Simulation summary

When C2 Hf2 S1 Se1 Zr2 (P3m1) (2/2 superlattice) is calculated with N12, the calculated band gap is 0.00 eV.
When Ga2 Ir1 (C2/m) is calculated with PBEsol, the formation energy is -0.43 eV per atom.
When Zr2Si (dizirconium silicide) (P4/nmm) is calculated with HSE06, the elastic constant C33 is 295.9 GPa, the elastic constant C44 is 81.83 GPa, the Poisson's ratio (Hill average) is 0.280, the longitudinal speed of sound in a polycrystal is 5.938 km/s, the transverse speed of sound in a polycrystal is 3.283 km/s and the elastic Debye temperature is 404.8 K.
We ran PBEsol on SnSi2Ge2C (Pc) (2 + 2 superlattice) and found that its formation energy is 0.33 eV per atom.
We ran AM05 on Fe1 Mn1 Zn2 Zr4 (P4/mmm) (1/1 superlattice) and found that its volume is 16.7 Å³ per atom.
As measured, IrGe (Pnma) has a volume of 15.37 Å³/atom (diffraction). When IrGe (Pnma) is calculated with PET-MAD-S 1.6 (machine-learned potential), the volume is 15.7 Å³ per atom.
We ran WC on C1 Cd2 Si1 Ti4 (P2/m) (1/1 superlattice) and found that its calculated band gap is 0.00 eV.
We ran PBEsol on Fe1 Ni2 Pd1 (P4/mmm) and found that its volume is 11.8 Å³ per atom.